Calculated properties

- hexagonal Y3Al4Ge2 [P-62m]: PBEsol elastic tensor component C33 141.8 GPa, elastic tensor component C44 68.67 GPa, νH 0.243, isotropic aggregate VP 5.633 km/s, isotropic aggregate VS 3.281 km/s, Debye temperature ΘD from the average sound velocity 400.4 K
- rhombohedral GaGeSi6 [R3]: HSE06 (remark: doubtful: it includes the strain energy of another functional's geometry) formation enthalpy 0.21 eV atom⁻¹
- monoclinic Pb2SnF8 [C2/m]: MS2 (remark: doubtful: it includes the strain energy of another functional's geometry) formation enthalpy -2.45 eV atom⁻¹
- trigonal HfRuI6 [P-31m], (0001)-plane biaxial strain: +0.75%: rVV10 E(ε) − E(0) 0.380 meV/atom, mean in-plane normal stress in the tension-positive convention 0.222 GPa
- VS [Pnma], -0.5% biaxial strain in the (001) plane: PBEsol lowest q = 0 optical phonon frequency ν_opt (minus sign if imaginary) 139.2 cm^-1
- orthorhombic WCu3Al4 [Cmmm]: HSE12s+SOC volume 13.8 Å3/atom
- trigonal SrRuTeO6 [P312], ε_[0001] = -2.4%, uniaxial: HSE06 highest spin magnetic moment among all atomic sites 1.338 Bohr magnetons, E(ε) − E(0) 2.427 meV/atom, uniaxial stress σ (positive in tension) -2.292 GPa
- monoclinic calcium scandate [P21/m]: r2SCAN volume 13.0 Å3/atom [measured: CaSc2O4 (Pnma): volume 11.80 Å³/atom (diffraction)]
- hexagonal Mg2RuGa [P63/mmc]: PBEsol+DMFT largest screened d-shell local moment in the paramagnetic phase 0.091 Bohr magnetons, maximum instantaneous local moment of a d shell 1.337 Bohr magnetons, quasiparticle mass renormalisation 1.099
- trigonal MgCdZnO3 [P-3m1], ε_[0001] = -1%, uniaxial: HSE06 calculated lowest direct bandgap 2.736 eV
- KO8 [I4mm]: mBEEF volume 15.8 Å3/atom
- monoclinic Pb2Cd2SSe3 [Pm]: PBEsol isotropic aggregate VS 1.798 km/s, Debye temperature ΘD from the average sound velocity 206.5 K
- Al3InP2AsSb [P1]: PET-OMat-S (machine-learned potential) isotropic aggregate VP 5.390 km/s, isotropic aggregate VS 3.051 km/s, Debye temperature ΘD from the average sound velocity 346.2 K
- monoclinic In3Ga2P2Sb3 [C2], (010)-plane biaxial strain: -0.8%: HISS calculated lowest direct bandgap 1.333 eV, E(ε) − E(0) 1.114 meV/atom, mean in-plane normal stress in the tension-positive convention -0.806 GPa
- monoclinic MgCd3Te3Se [Pm]: r2SCAN D_calc 5.145 g cm⁻³, average distance from each atom to its closest neighbor 2.730 Å, a-axis length 7.433 Å, lattice parameter b 4.549 Å, c 7.859 Å, β angle of the conventional unit cell 90.03 °
- hexagonal SrMgAl4 [P6/mmm], ε_[11-20] = -2%, uniaxial: rVV10 density of states within about 0.2 eV of the Fermi energy 0.494 states/eV per atom
- trigonal ReFeNi [P3m1]: WC (remark: not the ground state) net spin moment 0.65 Bohr magnetons per atom
- In2AlP2As [Cm], at 1.5 GPa: r2SCAN calculated energy band gap 1.42 eV
- hexagonal Ti4ZnAlN2 [P-6m2]: PBEsol density of states within about 0.2 eV of the Fermi energy 0.421 states/eV per atom, GH 113.7 GPa, isotropic Young's modulus in the Voigt–Reuss–Hill (VRH) scheme 275.7 GPa, elastic tensor component C11 317.6 GPa, elastic tensor component C12 72.93 GPa, elastic tensor component C13 95.07 GPa
- tetragonal NbAl2Mn3 [P4/mmm]: LDA (VWN) (remark: doubtful: the result may owe much to the strain of another method's geometry) net spin moment 0.78 Bohr magnetons per atom
- tetragonal CaAlLaAg [P4mm]: PET-OMat-S (machine-learned potential) GH 19.32 GPa, isotropic Young's modulus in the Voigt–Reuss–Hill (VRH) scheme 50.14 GPa, elastic tensor component C11 54.86 GPa, elastic tensor component C12 35.51 GPa, elastic tensor component C13 34.15 GPa, elastic tensor component C33 54.64 GPa
- cubic MgYInCu [F-43m]: r2SCAN dimensionless electron–phonon coupling λel-ph 0.415, electron mean free path λ (300 K) 8.239 nm
- Mg3Mn2HgS6 [P3m1]: r2SCAN (remark: not the ground state) formation enthalpy -1.23 eV atom⁻¹
- orthorhombic In3VO4 [Imm2]: PBEsol orientationally averaged effective hole mass (harmonic average) 0.360 m_e